DFT results

| Compound | Method | Volume per atom [Å3/atom] | measured |
|---|---|---|---|
| B3 aluminum arsenide | PBE+D3 | 23 | volume = 22.67 Å³/atom (diffraction) |